Compound	Space group	System	Functional	Remark	Result	experiment
tetragonal ordered BeTe0.6Se0.4	I-4m2, tetragonal	-	r²SCAN	-	theoretical density 4.77 g/cm^3; energy relative to competing phases 34 meV/atom; cohesive energy (E_coh) 3.71 eV atom⁻¹	-
triclinic RhAg7K24F48	P-1, triclinic	-	r²SCAN	-	formation energy per atom -2.39 eV atom⁻¹	-
tetragonal ordered Mg0.6Hg0.4Se	I-4m2, tetragonal	-	r2SCAN+rVV10	-	hydrogenic donor binding energy 17.1 meV; hydrogenic donor radius 36.9 Å; static dielectric constant for point-charge screening 11.4	-
orthorhombic Nb14S5	Pnma, orthorhombic	-	PBEsol	-	net magnetization 0.00 Bohr magnetons per atom	-
rhombohedral GdNa2KBr6	R3, rhombohedral	-	an estimate of Ce³⁺'s light (PBEsol ΔSCF and a learned potential's force constants)	-	estimated ΔE_Stokes(Ce³⁺) 0.12 eV; estimated PL linewidth of each Ce(III) doublet component at T = 300 K 134 meV	-
orthorhombic CrBiO3(010) surface	Pnma, orthorhombic	-	r²SCAN	may be polar	E_surf 1.25 J m-2	-
GdNi12B6	R-3m	-	r²SCAN	the magnetic order is undecided	largest site-resolved magnetic moment 7.05 μ_B; saturation magnetisation μ_0M_s 0.00 T; absolute spin polarisation at the Fermi level 0.00 %; FM stabilisation energy against the most favourable competing order -1 meV per magnetic atom	-
rhombohedral GaInMgO4	R3m, rhombohedral	-	r²SCAN	-	energy gain upon hole self-trapping 1.03 eV; STH level depth 2.71 eV; O-site self-trapped hole (STH) level above the valence band edge 2.71 eV	-
monoclinic Ti3Pb2O8	C2/m, monoclinic	point defect Al_Ti	the study of a defect (r2SCAN+rVV10, against HSE06's band edges)	-	formation energy of the dopant with the Fermi level at midgap -0.14 eV	-
orthorhombic Zr2LiN3	Cmcm, orthorhombic	-	r²SCAN	-	theoretical density 4.63 g/cm^3; energy relative to competing phases 107 meV/atom; cohesive energy (E_coh) 6.15 eV atom⁻¹	-
NiCuZn2	P4/mmm	(101) surface, no spin	r²SCAN	-	WF 4.52 eV	-
hexagonal Ti2Hf3Sb3(0001) surface	P6_3/mcm, hexagonal	-	r²SCAN	-	WF 3.51 eV	-
tetragonal Al5FeMn4(103) surface	P4/mmm, tetragonal	-	RPBE	-	ΔE_N (RPBE) -0.81 eV	-
monoclinic ordered AgAlSe1.5S0.5	C2, monoclinic	-	HSE06+D3	-	average volume per atom 22.8 Å^3/atom	-
cubic ordered In1.5Ga0.5O3	Ia-3, cubic	point defect Li_i	a hydrogen-like model (on r2SCAN's band mass)	a hydrogen-like estimate	EC − ED 0.02 eV; depth of the deepest CTL from the closest band edge 0.02 eV	-
orthorhombic ZnMg2S3	Cmc2_1, orthorhombic	-	G₀W₀@r2SCAN (with r2SCAN's spin-orbit coupling added)	-	calculated G0W0+SOC direct band gap 4.91 eV; calculated minimum direct gap minus fundamental gap from G0W0 with spin-orbit coupling 0.00 eV	-
La5Si3	P63/mcm	-	r²SCAN	-	formation energy per atom -0.65 eV atom⁻¹	-
monoclinic ordered TlZr0.125Ti0.875WO5F	Cm, monoclinic	-	r2SCANh	-	formation energy per atom -2.58 eV atom⁻¹	-
tetragonal InPt12Mn3	P4/mmm, tetragonal	-	r²SCAN	-	compression modulus 225 GPa	-
monoclinic ZnAg2SiTeSe3	Cm, monoclinic	-	r2SCAN+rVV10	-	average volume per atom 25.0 Å^3/atom	-
tetragonal Al2BiS4(100) surface	P4/nnc, tetragonal	-	r²SCAN	-	E_surf 0.28 J m-2	-
orthorhombic Ga2NiNd	Cmmm, orthorhombic	-	BEEF-vdW	-	formation energy per atom -0.61 eV atom⁻¹	-
BaCoO2	P3121	-	r2SCAN+U	-	average volume per atom 16.8 Å^3/atom	volume = 16.62 Å³/atom (diffraction)
cubic AuTi3N	Pm-3m, cubic	-	revTPSS	the magnetic order is undecided	net magnetization 0.12 Bohr magnetons per atom	-